Calculated properties

Crystal  Symmetry  Case  Method  Volume per atom [A^3/atom]  expt.
ZrSi  Cmmm  -  DFT-LDA  17  ZrSi (Cmcm): volume 17.49 Å³/atom (diffraction)
TeAs2  P-3m1  +1.5% uniaxial strain along [1-100]  rev-vdW-DF2  25  -
Sn4PbTe5  I4/mmm  -  PET-OMat-S (machine-learned potential)  33  -
Pd3Co5  Pmm2  -  DFT (PBEsol)  12  -
SrCuSeF  P4/nmm  -  DFT-LDA  17  volume 18.25 Å³/atom (diffraction)
LiTaRuSi  F-43m  -  SG4  13  -
SnSi2  Imma  -  optB86b-vdW  20  -
C2N2Te3  Pnma  -  DFT-LDA  24  -
W5Al2C3  R-3m  -  SevenNet-0 (machine-learned potential)  13  -
Ni2Pd4Cu3In3  P3m1  -  PET-OMat-S (machine-learned potential)  15  -
ZnAl2GeN4  I-42m  -  optPBE-vdW  11  -
chalcopyrite cadmium germanium phosphide  -  +3% biaxial strain in the (001) plane  DFT (PBEsol)  23  unstrained CdGeP2 (I-42d): volume 22.15 Å³/atom (diffraction)
Fe5Co2Sn  I4/mmm  -  HSE06 hybrid DFT  13  -
LuNb2Al4  I4/mmm  +3% biaxial strain in the (001) plane  PET-MAD-S 1.6 (machine-learned potential)  19  -
Bi2OS2  P4/nmm  -  r²SCAN+D3(BJ)  22  -
Pb5CdSe3Te3  P3m1  -  GFN1-xTB (tight binding)  28  -